We ran HSEsol on rhombohedral ordered In₀.₂Ga₀.₈As(112̄0) (R3m) (8.1 Å thick film) and found that its calculated smallest direct gap is 1.827 eV. Experiment gives In0.2Ga0.8As (alloy, F-43m) a band gap of 1.13 eV (film, 300 K, direct, epitaxial single crystal on (100) GaAs, n = 1e17 to 1e18 cm-3, electroreflectance).
We ran LDA on rhombohedral CdHgAsI(112̄0) (R3m) (4.4 Å thick film) and found that its calculated smallest direct gap is 2.433 eV.
We ran HSE06@PBE on an isolated sheet of rhombohedral ordered Zn₀.₇₅Cd₀.₂₅Cl₂ (R3̄m) (2-layer slab) and found that its calculated smallest direct gap is 5.589 eV.
We ran PBEsol on trigonal MgZn₂S₂Se(112̄0) (P3m1) (7.8 Å thick film) and found that its calculated smallest direct gap is 2.483 eV.
When tetragonal SrCaTi₂O₆ (I4̄2m) is calculated with HSE06, the calculated smallest direct gap is 3.755 eV.
When tetragonal bismuth oxyselenide (I4/mmm) is calculated with PBE0@PBE, the calculated smallest direct gap is 2.871 eV.
We ran LDA on c-sodium thiophosphate(0 0 1) (17.3 Å thick film) and found that its calculated smallest direct gap is 2.129 eV. In the lab, bulk Na3PS4 (P-421c) shows a band gap of 4.05 eV (powder, UV-vis diffuse reflectance).
When the (100) surface of In2AlSb3 (I-4m2) (6.9 Å film) is calculated with HSE06@PBE, the calculated smallest direct gap is 1.152 eV.
We ran PBE on rhombohedral GaAlO₃(0001) (R3̄) (8.9 Å thick film) and found that its calculated smallest direct gap is 3.456 eV. In experiments on GaAlO3 (alloy, R-3c), the band gap is 6.45 eV (film, XPS energy-loss onset).
We ran HSE06@PBE on a sheet of InGaSSe (Cm) (2 layers) and found that its calculated smallest direct gap is 2.085 eV.
When the (100) surface of MgZn4O5 (I-4) (10.8 Å film) is calculated with PBE, the calculated smallest direct gap is 1.286 eV. Measurements on Zn0.8Mg0.2O (alloy, Fm-3m) find a smallest direct gap of 4.73 eV (film, abstract says band gap).
When beta-silicon nitride (P6₃/m) is calculated with HSE06@PBE, the calculated smallest direct gap is 6.088 eV. In the lab, Si3N4 (cubic spinel, Fd-3m) shows a band gap of 4.8 eV (powder, soft X-ray absorption and emission spectroscopy).